First-principles data

Cr$_2$MoO$_9$ (Cmmm) was studied in PBE+rVV10L, where its D(E) averaged from about 0.4 eV below to about 0.4 eV above E$_F$ equals 0.361 states/eV per atom, its spin polarization around the Fermi energy equals -15.26 % and its maximum site-projected spin moment equals 0.145 μB.
Within DFT (PBEsol), ordered Mg$_{0.75}$Hg$_{0.25}$S$_{0.25}$Te$_{0.75}$ (Pmm2) (under uniaxial strain of -0.5% in the [100] direction) is found to have a largest S–ligand distance in the first coordination shell of 2.630 Å and a strain averaged over the two transverse directions of 0.173 %.
Within HSE06 hybrid DFT, ordered Mg$_{0.5}$Hg$_{0.5}$Se$_{0.5}$Te$_{0.5}$ (Pmm2) is found to have a computed energy gap of 1.24 eV.
Na4AgAlSn2 (C2/m) was studied in PET-OMAD-S (machine-learned potential), where its V/N equals 26.0 Å^3/atom.
Within TPSS, HfZr3O8 (Amm2) is found to have a computed smallest valence-to-conduction band gap at the same k-point of 4.447 eV.
TlNiO3 (R3c) was studied in DFT (PBE), where its computed energy gap equals 0.00 eV.
SbTaBr8 (P2/m) was studied in SevenNet-0+D3(BJ) (machine-learned potential), where its Voigt–Reuss–Hill shear modulus equals 6.04 GPa, its Young's modulus (Voigt–Reuss–Hill average) equals 15.94 GPa and its Poisson's ratio from the Hill-averaged bulk and shear moduli equals 0.320.
CdAlGaS4 (P2) (+2% uniaxial strain along [100], other dimensions held) was studied in SevenNet-0 (machine-learned potential), where its E$_{strain}$ equals 1.475 meV per atom and its uniaxial normal stress (compression negative) equals 0.995 GPa.
delta2-MoN was studied in DFT (PBE), where its average Fermi velocity equals 7.056 10⁵ m/s.
Ga2Al2PAs3 (P-4m2) was studied in r2SCAN meta-GGA, where its frequency of the lowest Γ-point optical mode (negative values denote imaginary frequencies) equals 76.47 cm^-1, its one-third of the trace of the high-frequency dielectric tensor equals 9.353 and its n$_{avg}$ (long-wavelength limit, mean over directions) equals 3.058.
Sr$_2$CoF$_6$ (Cmce) was studied in r2SCAN meta-GGA, where its magnetization M equals 0.33 Bohr magnetons per atom.
Experimentally, unstrained PbTeO3 (C2/c) has a volume of 17.79 Å³/atom (diffraction). PbTeO$_3$ (P2$_1$/m) (under uniaxial strain of -2% in the [010] direction) was studied in r2SCAN meta-GGA, where its V/N equals 17.6 Å^3/atom.
Within DFT (PBE), MgAl$_2$CGe (P3m1) (external pressure of 4.5 GPa) is found to have a V/N of 14.9 Å^3/atom.
ordered Sn$_{0.25}$Ge$_{0.375}$Si$_{0.375}$ (Cm) was studied in PET-MAD-S 1.6 (machine-learned potential), where its bulk modulus K equals 63 GPa.
YAl3O6 (R3) was studied in DFT (PBEsol) (remark: doubtful), where its hole effective mass (harmonic mean over directions) equals 1.028 m₀.
Within HSE06@PBE, GeSi$_2$O$_6$ (C222) is found to have a computed energy gap of 6.57 eV.